orthorhombic MgSn2ZnO4 [Pmm2]; HLE16; calculated min. direct gap 1.519 eV
triclinic C16H8F6O6S2 [P-1], P = 6 GPa; HSE06+D3; volume 9 Å^3/atom; vs lab value: C16H8F6O6S2 (P-1) at ambient pressure: volume = 11.34 Å³/atom (100 K, diffraction)
tetragonal BaAg2SbSi [I4mm]; DFT-LDA; density of states within about 0.2 eV of the Fermi energy 0.273 states/eV per atom
monoclinic CaP4 [P2_1/c]; HSE06 hybrid DFT; calculated min. direct gap 1.736 eV; hole effective mass m_h* harmonically averaged over directions 0.589 m₀
TiSn3Se8, free-standing 2D crystal, uniaxial ΔL/L_0 = -0.75% along the in-plane direction orthogonal to a shortest lattice vector; GGA-PBEsol; calculated energy gap 0.0 eV
Sr4CaO5 [I4/m]; r2SCAN meta-GGA; elastic constant C13 49.54 GPa; elastic constant C33 191.0 GPa; elastic constant C44 58.27 GPa; ν (Hill average) 0.233; longitudinal acoustic velocity (polycrystalline average) 6.208 km s⁻¹; isotropic aggregate V_S 3.664 km s⁻¹
trigonal TaWAl10 [P312]; AM05 (remark: doubtful: it includes the strain energy of another functional's geometry); formation energy per atom -0.2 eV per atom
monoclinic TiTaNb2W4 [C2/m]; rMS-RPBEl; density of states within about 0.2 eV of the Fermi energy 0.982 states/eV per atom
cubic CsMnC3N3 [Fm-3m], -2.25% axial strain along [111] at fixed cross-section; r2SCAN meta-GGA; density of states within about 0.4 eV of the Fermi energy 0.210 states/eV per atom; DOS spin polarization near E_F -100 %; maximum site-projected spin moment 1.482 μB
Cu2HgSnS2Te2 [Fmm2]; r2SCAN meta-GGA; formation energy per atom -0.2 eV per atom
orthorhombic PtCoNi2Al4 [Amm2]; PET-OMat-S (machine-learned potential); lowest optical-branch frequency at the BZ center (negative for an imaginary mode) 98.12 cm^-1
trigonal SrPbCu2As2 [P-3m1]; rMS-RPBEl; formation energy per atom -0.4 eV per atom